DFT results

Within GFN1-xTB (tight binding), 2H-gallium monophosphide (+1.5% strain applied along the [1-100] axis) is found to have a ΔE vs. the undeformed cell of 1.621 meV atom⁻¹ and a σ (uniaxial, tension positive) of 1.553 GPa.
Within PBE+D3(BJ), titanium disulphide (space group P-3m1) (constrained to the SnS2 lattice) is found to have a G_VRH of 15.74 GPa, an aggregate Young's modulus Y (VRH) of 30.96 GPa, a C11 of 77.21 GPa, a C12 of 1.92 GPa and a C13 of -4.74 GPa.
ordered Ga0.5Al0.5Sb (space group R3m) ((0001) biaxial strain, ε = +1%) was studied in LAK, where its computed smallest direct gap equals 0.658 eV.
In experiments on LaN (Fm-3m), the density is 6.73 g/cm³ (cubic, 298 K) and a = 5.293 Å (rocksalt (NaCl)). B1 lanthanum mononitride was studied in GGA-PBE, where its ρ equals 6.796 g/cc, its nearest-neighbor distance averaged over all atoms equals 2.653 Å, its unit cell dimension a equals 5.307 Å and its average N-site bond length (6 nearest neighbors) equals 2.653 Å.
Within GW (G0W0@PBE), Li2ClF (space group P4/mmm) (-1.5% uniaxial strain along [100]) is found to have a computed VBM–CBM gap of 9.66 eV.
Within GGA-PBE, As3 Bi1 Ca3 P2 Zn6 (space group P31m) (-0.8% strain applied along the [11-20] axis) is found to have a ΔE vs. the undeformed cell of 0.500 meV atom⁻¹ and a σ (uniaxial, tension positive) of -0.827 GPa.
Within PW91, Hf1 Li8 O6 (space group R-3) is found to have a computed smallest direct gap of 5.755 eV.
Within GFN1-xTB (tight binding), Al1 As3 Ga2 (space group Imm2) ((001) biaxial strain, ε∥ = +1.6%, ε⊥ = 0) is found to have a ΔE vs. the undeformed cell of 4.426 meV atom⁻¹ and a ⟨σ∥⟩ (tension positive) of 1.816 GPa.
Bi1 P1 Sn1 Zn1 (space group Pmm2) was studied in GGA-PBE, where its computed VBM–CBM gap equals 0.00 eV.
Al1 O4 Ti2 (space group Fd-3m) (at 12 gigapascals) was studied in rSCAN, where its electronic DOS in a window of about ±0.4 eV centered on the Fermi energy equals 0.455 states/eV per atom.
Within SevenNet-0 (machine-learned potential), ordered PtGe0.25Si0.75 (space group Pm) (remark: without LO-TO splitting) is found to have a highest-frequency Γ mode without LO–TO splitting of 361 cm^-1.
Zn2Cd3S4Te (space group I-4m2) was studied in WC (remark: doubtful: it includes the strain energy of another functional's geometry), where its heat of formation equals -0.59 eV/atom.